DFT results

| Formula | Space group | System | Method | Remark | Result | expt. |
|---|---|---|---|---|---|---|
| Co₂HfSi₂ | I4/mmm, no. 139 | -4.5% biaxial strain in the (001) plane | MACE-MPA-0 (machine-learned potential) | - | energy relative to the unstrained structure 49.44 meV per atom; mean in-plane normal stress in the tension-positive convention -13.65 GPa | - |
| BN | Fm-3m | - | DFT (LDA) | - | volume per atom 5 Å^3/atom | BN (F-43m): volume = 5.91 Å³/atom (diffraction) |
| Ta₂GeTe | Imm2, no. 44 | -3% biaxial strain in the (010) plane | DFT-PBE | - | density of states N(E) averaged over approximately EF ± 0.2 eV 0.242 states/eV per atom; average band velocity magnitude at EF 3.451 10⁵ m/s; energy relative to the unstrained structure 25.58 meV per atom; mean in-plane normal stress in the tension-positive convention -7.040 GPa | - |
| ordered Ge₀.₅Si₀.₅O₂ | Cmmm, no. 65 | +3% biaxial strain in the (001) plane | DFT-PBEsol | - | mean in-plane normal stress in the tension-positive convention 10.88 GPa | - |
| Ag₃Zn₂ | R3̄m, no. 166 | - | PET-MAD-S 1.6 (machine-learned potential) | - | C44 20.49 GPa; Poisson's ratio νH in the Hill approximation 0.370; polycrystalline longitudinal sound velocity 3.589 km/s; polycrystalline transverse sound velocity 1.628 km/s; elastic Debye temperature θD 215.8 K | - |
| BaPbSn₂O₆ | P4/mmm, no. 123 | - | MACE-MPA-0 (machine-learned potential) | without LO-TO splitting | ω_max(Γ) 699 cm-1 | - |
| ε-FeSi | P213 | - | GW (G0W0 from PBEsol) | - | computed energy gap 0.3 eV | band gap = 0.04 eV (approximate, correlated semiconductor, low-temperature gap) |
| Ag4ClI3 | P3m1 | - | HSE06@PBE | - | computed energy gap 2.0 eV | - |
| fcc Co | - | - | DFT (LDA) | - | net magnetization 1.5 μ_B/atom | saturation moment per atom = 1.7 μB (fcc, bulk phase value) |
| SnGe₆C | P3m1, no. 156 | +1% uniaxial strain along [0001] | DFT-PBEsol | - | volume per atom 21 Å^3/atom | - |
| MoSSe | - | two-dimensional structure | HSE06@PBE | doubtful | electron affinity (EA) 3.9 eV | - |
| L10 NiCu | P4/mmm, no. 123 | - | DFT (r2SCAN) | - | average band velocity magnitude at EF 3.114 10⁵ m/s | - |